Calculations on CsCu<sub>2</sub>I<sub>3</sub> (cesium copper iodide) (Cmcm) with DFT-PBE yield a hole eff. mass (directional harmonic avg.) of 1.599 m_0.
With DFT (LDA), we obtain for BAlSb<sub>2</sub> (R3m) a compression modulus of 71 GPa.
Calculations on ordered W<sub>0.5</sub>Mo<sub>0.5</sub>Te<sub>2</sub> (P-3m1) (-1.6% biaxial strain in the (0001) plane) with HSE06@PBE yield a theoretical smallest valence-to-conduction band gap at the same k-point of 1.606 eV.
Calculations on potassium trifluorostannate(II) (Pm-3m) with PET-OMat-S (machine-learned potential) yield a modulus of rigidity (Hill average) of 14.23 GPa, a VRH-averaged elastic modulus E of 38.41 GPa, an elastic constant C<sub>11</sub> of 84.15 GPa, an elastic constant C<sub>12</sub> of 21.85 GPa, an elastic constant C<sub>44</sub> of 7.89 GPa and a ν (Hill average) of 0.350.
Calculations on V3BiSb (R-3m) (-0.5% biaxial strain in the (0001) plane) with MS2 yield a theoretical band gap E<sub>g</sub> of 0.00 eV.
Calculations on KAuS (potassium gold sulfide) (Cmcm) (-1.6% uniaxial strain along [001]) with PBEsol0 yield a theoretical smallest valence-to-conduction band gap at the same k-point of 3.503 eV.
Calculations on CuIn4AuSn4 (C2) (+1.5% biaxial strain in the (001) plane, other dimensions held) with DFT-PBEsol yield a half-trace of the in-plane stress tensor (compression negative) of 1.815 GPa.
With DFT-PBEsol, we obtain for the Li-Ag compound Li<sub>3</sub>Ag (Fm-3m) a density of states N(E) averaged over approximately E<sub>F</sub> ± 0.2 eV of 0.374 states/eV per atom and a ⟨v<sub>F</sub>⟩ of 7.470 10⁵ m/s.
Calculations on BaCaSn2O6 (P4/mmm) (on the lattice of SrCaSn2O6) with DFT-PBEsol yield a mean nearest-neighbour distance of 2.171 Å and a mean bond length between the Ba site and its 12 nearest neighbours of 2.896 Å.
With rSCAN, we obtain for a sheet of SnS2 (+4.5% biaxial strain in its plane) a hole eff. mass (directional harmonic avg.) of 1.813 m_0, a ΔE vs. the undeformed cell of 41.81 meV atom⁻¹ and an average in-plane stress σ<sub>2D</sub> (+ tensile, − compressive) of 3.603 N/m.
With DFT-PBEsol, we obtain for ordered In<sub>0.5</sub>Al<sub>0.5</sub>As<sub>0.5</sub>Sb<sub>0.5</sub> (P-4m2) a volume per atom of 28.5 Å3/atom.
Calculations on zinc metastannate (Pca2<sub>1</sub>) with DFT-PBEsol yield a volume per atom of 11.1 Å3/atom.
Calculations on Sn<sub>4</sub>C<sub>3</sub>Ge (P3m1) (+2% uniaxial strain along [1-100]) with rev-vdW-DF2 yield an average Poisson strain of -0.601 %.
Calculations on a nanosheet of GeSb<sub>2</sub>S<sub>4</sub> with DFT (LDA) (remark: doubtful) yield a valence band maximum below the vacuum level of 5.05 eV.
With DFT (LDA), we obtain for germanium monosulfide (P6<sub>3</sub>mc) a volume per atom of 23.3 Å3/atom. In experiments on GeS (Pnma), the volume is 20.48 Å³/atom (diffraction).
Calculations on Ti2SbAsTe5 (P3m1) with DFT-PBE (remark: doubtful: it includes the strain energy of another functional's geometry) yield an E<sub>f</sub> of -0.21 eV/atom.